| compound | space group | system | theory | remark | theoretical band-gap energy [eV] | experiment |
|---|---|---|---|---|---|---|
| SnGe5Se12 | C2 | - | WC | - | 1.47 | - |
| Ni2B | I4/mcm | +1% [001] uniaxial strain, lateral dimensions fixed | GGA-PBEsol | - | 0.00 | unstrained Ni2B (I4/mcm): band gap 0 eV (metallic, no gap) |
| NaLi2Rh3S6 | R-3 | uniaxially strained by -0.8% along [0001] | DSH | - | 2.37 | - |
| C2H4N2S2 | P21/c | - | HSE06+D3 | - | 3.25 | - |
| TiTa4Fe5 | P4/mmm | - | PBEsol+SOC | - | 0.00 | - |
| WMo2S6 | - | sheet, +4.5% biaxial strain in its plane | r²SCAN | - | 0.69 | - |
| CaZrPb2O6 | F-43m | with the lattice vectors of CaTiPb2O6 | HSE | - | 4.49 | - |
| SnSi5C6 | R3 | - | HSE06@PBE | - | 3.28 | - |
| La4Pb2O | I4/mmm | -3.6% uniaxial strain along [100], other dimensions held | GGA-PBEsol | - | 0.00 | - |
| GeO | Cmc21 | - | rVV10 | - | 1.81 | - |
| CdBi2S4 | R-3m | uniaxially strained by +1.5% along [1-100] | PBEsol+D3(BJ) | - | 0.93 | - |
| K4NiO4 | C2/m | spin polarisation off | r²SCAN | doubtful | 0.00 | - |
| In2CN2O2 | P6_3/mmc | - | HSE | - | 3.31 | - |
| IBr3 | P-1 | under 4 GPa | DD-r2SCANH | - | 1.76 | - |
| WFe3Si2 | P4/mmm | under 6 GPa | GGA-PBEsol | - | 0.00 | - |
| Ba2BO3Br | P321 | - | vdW-DF3-opt2 | - | 2.54 | - |
| CaSnO3 | P4/mbm | - | GGA-PBEsol | - | 2.07 | CaSnO3 (Pnma): band gap 4.6 eV (powder, diffuse reflectance) |
| ordered MgS0.5Se0.5 | Fmmm | - | HSE06@PBE | - | 3.04 | - |
| Hf2ZrSnS8 | C2/m | - | r2SCAN+D3(BJ) | - | 0.60 | - |
| Pd5AuBi4 | Immm | +1.5% shear deformation between [010] and [001] | r²SCAN | - | 0.00 | - |
| GaSc2B2P4N | Imm2 | on the lattice of GaAl2B2P4N | r²SCAN | - | 0.00 | - |
| Zr4Cu4Si3Ge | Pm | - | r2SCAN+rVV10 | - | 0.00 | - |
| NiIr2Si2 | P-3m1 | - | HSE | - | 0.00 | - |
| SnMo3S7Te | P3m1 | +4.5% shear deformation between [1-100] and [0001] | r2SCAN+rVV10 | - | 0.00 | - |
| TaPd5Si | P4/mmm | - | HSE | - | 0.00 | - |
| CBr2S4 | Pna2_1 | - | GW (G₀W₀@r2SCAN) | - | 3.21 | - |
| ZnHgSSe | P3m1 | - | GW (G₀W₀@HSE06) | - | 1.50 | - |
| Ba2SrCaS4 | Imma | - | HSE | - | 3.10 | - |
| LaNiSnSi | Cmcm | +3.6% shear deformation between [100] and [010] | r²SCAN | - | 0.00 | - |
| Cs3AlF6 | I4/mmm | - | evGW0@PBEsol | - | 9.53 | - |
| Cu3ClI2 | Imm2 | - | GW (G₀W₀@PBEsol) | - | 1.89 | - |
| BaAgCl6 | C2/m | - | r²SCAN | - | 0.00 | - |